DFT results

Task: estimate the DFT-PBEsol result for the (110) face of rock-salt europous oxide (3.5 Å thick film).
Answer: max. atomic spin moment m_s 6.379 Bohr magnetons

Q: What does DFT (LDA) give for MoTiS3Te in #156?
A: The max. atomic spin moment m_s is 0.000 Bohr magnetons.

Task: estimate the DFT-PBEsol result for C substituting for N in Sr2NCl in R-3m (under +1% of biaxial strain in the (0001) plane, 1 in 7) (remark: doubtful).
Answer: max. atomic spin moment m_s 0.569 Bohr magnetons

Q: What does DFT (r2SCAN) give for Bi substituting for Si (site 2 of 2) in GeSi5N8 in I-4 (1 in 10)?
A: The max. atomic spin moment m_s is 0.154 Bohr magnetons.

Q: What does DFT-PBE give for N substituting for O (N_{O}) (6-fold site) in dipotassium monoxide in #147 (1 in every 9 substituted) (remark: doubtful)?
A: The max. atomic spin moment m_s is 0.538 Bohr magnetons.

Task: estimate the DFT-PBEsol result for CuV2O6 in P-1.
Answer: max. atomic spin moment m_s 0.554 Bohr magnetons
Measurements on it find an ordered moment of 0.72 μB (triclinic, for Cu, 0 K, powder neutron diffraction with NMR extrapolation).

Task: estimate the DFT (r2SCAN) result for a neutral missing O atom (v_{O}) (6-fold site) in barium calcium tungsten oxide in #87 (periodic cell with 30 atoms).
Answer: max. atomic spin moment m_s 0.010 Bohr magnetons

Task: estimate the DFT-PBE result for Cd substituting for Bi (6-fold site) in LaBi2FeO6 in R3 (1 in 6).
Answer: max. atomic spin moment m_s 4.003 Bohr magnetons

Task: estimate the DFT (LDA) result for the (11-20) face of MnZnS2 (manganese zinc sulfide) in #156 (5.8 Å thick film) (remark: not the ground state).
Answer: max. atomic spin moment m_s 4.742 Bohr magnetons

Task: estimate the DFT-PBE result for an ultrathin sheet of MnSbSe3 (remark: not the ground state).
Answer: max. atomic spin moment m_s 3.137 Bohr magnetons

Q: What does DFT-PBE give for a neutral Cu interstitial (Cu_{i}) in LaScNb2O8 (lanthanum scandium niobium oxide) in #82 (periodic cell with 24 atoms) (remark: doubtful)?
A: The max. atomic spin moment m_s is 0.420 Bohr magnetons.

Q: What does DFT-PBEsol give for cupric sulfate in #63?
A: The max. atomic spin moment m_s is 0.651 Bohr magnetons.
As measured, CuSO4 (CuSO4 type, Pnma) has an ordered moment of 0.8 μB (for Cu, neutron diffraction).

Task: estimate the DFT-PBE result for K2MgCrF6 in I4/mmm.
Answer: max. atomic spin moment m_s 3.445 Bohr magnetons

Task: estimate the r2SCAN+rVV10 result for a neutral N vacancy (next to 3 Si) in Ge3Si3N8 in P-6 (28-atom cell).
Answer: max. atomic spin moment m_s 0.106 Bohr magnetons

Q: What does hybrid DFT (HSE06) give for a sheet of MgFeClBr3?
A: The max. atomic spin moment m_s is 3.643 Bohr magnetons.

Task: estimate the DFT-PBE result for the (11-20) surface of CdMnS2 in R3m (6.1 Å film) (remark: not the ground state).
Answer: max. atomic spin moment m_s 4.283 Bohr magnetons